In₂TeSe (space group P6₃mc, no. 186), lead-for-indium substitution (Pb_In) (next to 1 In and 3 Te), 1 out of 16; DFT (LDA) (remark: doubtful: the moment doesn't fit the electron count, so bands are partly filled on this k-mesh); calculated E_gap (HOMO-LUMO): 0.000 eV
WCu₂P₂Cl₂, neutral chlorine vacancy (V_Cl) in a sheet, periodic cell with 28 atoms; PBEsol0; calculated E_gap (HOMO-LUMO): 1.502 eV; net spin magnetic moment per cell: 1 Bohr magnetons; largest on-site spin moment: 0.434 Bohr magnetons
VTiO₃ (space group R3c, no. 161); DFT-r2SCAN (remark: not the ground state); calculated E_gap (HOMO-LUMO): 0.102 eV
Sc2AlN3 (space group P2/m), C substituting for N (site 2 of 4), 16.7% C; DFT-HSE06; calculated E_gap (HOMO-LUMO): 0.000 eV
GaIn₃TeSe₃ (space group P3m1, no. 156), bismuth-for-tellurium substitution (Bi_Te), 1 out of 4; PBEsol+D3 (remark: doubtful: the moment doesn't fit the electron count, so bands are partly filled on this k-mesh); calculated E_gap (HOMO-LUMO): 0.000 eV
chalcopyrite CuInSe2 (space group I-42d), Ti substituting for In, 10% Ti; DFT-r2SCAN; calculated E_gap (HOMO-LUMO): 0.049 eV
HgCd₂SeTe₂ (space group P3m1, no. 156), neutral mercury-on-selenium antisite (Hg_Se), periodic cell with 24 atoms; DFT-PBEsol; calculated E_gap (HOMO-LUMO): 0.019 eV
orthorhombic NiYO₃ perovskite; DFT-HSE06; calculated E_gap (HOMO-LUMO): 0.000 eV; largest on-site spin moment: 1.164 Bohr magnetons; vs experimental value: NiYO3 (monoclinic distorted perovskite, insulating state, P21/c): ordered moment = 1.4 μB (powder, for Ni)